First-principles data

trigonal RuV2 (space group P-3m1) by rVV10 → density of states within about 0.2 eV of the Fermi energy 0.597 states/eV per atom
GaAl3P3As (space group R3m), on the lattice of GaAl3P3Sb by LDA → calculated min. direct gap 1.275 eV
orthorhombic Al8N7As (space group Fmm2) by PET-OMAD-S+D3(BJ) (machine-learned potential) (remark: without LO-TO splitting) → highest phonon wavenumber at q = 0 (without LO–TO splitting) 719 cm⁻¹
monoclinic In2Sr2O2S3 (space group C2/m) by r2SCAN → calculated VBM–CBM gap 2.41 eV
hexagonal H4NiNBr3 (space group P63) by PET-OMat-S (machine-learned potential) → volume 16.6 Å3/atom
orthorhombic GaKOS (space group Pmm2) by r²SCAN+D4 → calculated VBM–CBM gap 0.24 eV
tetragonal NICl6 (space group P-421m) by HSE06+D3 (remark: doubtful) → hole effective mass (harmonic mean over directions) 4.603 m₀
tetragonal Ga4AgNi (space group P4/mmm), ε_[001] = -2%, uniaxial by r2SCAN → mean transverse strain ε_trans 0.835 %
FePt2Co (space group Pmmm) by HSE06 → volume 14.1 Å3/atom
orthorhombic NbLi3S2Se2 (space group Cmm2), under biaxial strain of +0.8% in the (100) plane by SCAN (remark: doubtful) → hole effective mass (harmonic mean over directions) 1.916 m₀
monoclinic MnHfO4 (space group P21/c) by r2SCAN (remark: doubtful) → calculated VBM–CBM gap 1.32 eV
tetragonal Ni6TiGe (space group P4/mmm) by HSE06 → density of states within about 0.2 eV of the Fermi energy 0.187 states/eV per atom, Hill-averaged shear modulus G_H 101.7 GPa, Hill Young's modulus E_H 263.0 GPa, elastic stiffness constant C11 312.4 GPa, elastic stiffness constant C12 158.5 GPa, elastic stiffness constant C13 164.9 GPa
tetragonal AgCo4Ti5 (space group P4/mmm), +1.5% strain along [110], no Poisson relaxation by r2SCAN (remark: doubtful) → magnetic moment per atom 0.47 μB/atom
monoclinic WSn3Te2S2Se4 (space group Pm), with the lattice vectors of Mo3WTe2S2Se4 by r²SCAN+rVV10 → density of states within about 0.4 eV of the Fermi energy 0.404 states/eV per atom
trigonal Sn3ZrS8 (space group P3m1) by HSE06+D3(BJ) (remark: doubtful: it includes the strain energy of another functional's geometry) → ΔE_f -0.90 eV/atom
hexagonal InNaAsH (space group P63mc) by AM05 (remark: doubtful: it includes the strain energy of another functional's geometry) → ΔE_f -0.26 eV/atom
2H-WTe2 by MN12-SX → lowest photon energy hν with α ≥ 10 μm⁻¹ 1.667 eV, reflectance at 589 nm 41.05 %, real part of the complex refractive index at 589 nm 4.353, 589 nm extinction coefficient 0.940, real part of the complex refractive index at 193 nm 1.528, 193 nm extinction coefficient 2.470
Co2B (space group I4/mcm), +0.5% uniaxial strain along [110] by SOGGA11 → density of states within about 0.2 eV of the Fermi energy 1.157 states/eV per atom, spin polarisation in the vicinity of the Fermi level -52.08 %, maximum site-projected spin moment 1.029 μ_B, ΔE vs. the undeformed cell 0.188 meV/atom, uniaxial normal stress (compression negative) 1.209 GPa; vs observed: unstrained Co2B (tetragonal I4/mcm): ordered moment 0.76 μB (for Co, magnetization)
hexagonal FeNbAs (space group P-62m) by SevenNet-0 (machine-learned potential) (remark: not the ground state; without LO-TO splitting) → highest phonon wavenumber at q = 0 (without LO–TO splitting) 249 cm⁻¹
orthorhombic ZnCu2Pd6 (space group Fmmm) by PBEsol → calculated VBM–CBM gap 0.00 eV
paraguanajuatite (Bi2Se3), +3% strain along [1-100], no Poisson relaxation by PET-OMat-S+D3(BJ) (machine-learned potential) → ΔE vs. the undeformed cell 6.141 meV/atom, uniaxial normal stress (compression negative) 2.224 GPa
orthorhombic Al2Rh3Ru3 (space group Pmmm) by HSE06 → ΔE_f -0.29 eV/atom
orthorhombic MoP2 (space group Cmc21), under biaxial strain of -0.8% in the (001) plane by r2SCAN → volume 14.6 Å3/atom
orthorhombic Nb3TiP4 (space group Pmm2) by LDA → density of states within about 0.2 eV of the Fermi energy 0.515 states/eV per atom
orthorhombic NiFe7 (space group Pmmm), under biaxial strain of -0.75% in the (001) plane by MACE-MPA-0 (machine-learned potential) → ΔE vs. the undeformed cell 1.564 meV/atom, mean in-plane normal stress in the tension-positive convention -2.845 GPa
tetragonal ZrSc2SrO6 (space group P4/mmm) by evGW0@r²SCAN → calculated min. direct gap 2.487 eV
tetragonal FeMnCeGe2 (space group I-4m2) by LDA (remark: doubtful: the average over energy may be far from the value at the Fermi level itself, and can even change the other way) → density of states within about 0.2 eV of the Fermi energy 1.714 states/eV per atom, spin polarisation in the vicinity of the Fermi level -40.83 %
cubic Si (space group Ia-3), +3% strain along [110], no Poisson relaxation by r2SCAN → mean nearest-neighbour (NN) spacing 2.327 angstrom, minimum first-shell distance around Si 2.323 angstrom, maximum distance from Si to its first-shell neighbors 2.446 angstrom
trigonal CrMo2W2N5 (space group P3m1), ordered P3m1 structure with 14% unlike-atom pairs by PBEsol → volume 9.6 Å3/atom
trigonal MnSrTeO6 (space group P312) by r²SCAN+rVV10 → ΔE_f -2.11 eV/atom
monoclinic Al4GaInN2P4 (space group Cm) by SCAN+rVV10 → calculated VBM–CBM gap 1.01 eV
cubic ScY3S4 (space group Pm-3m) by optPBE-vdW → ΔE_f -2.13 eV/atom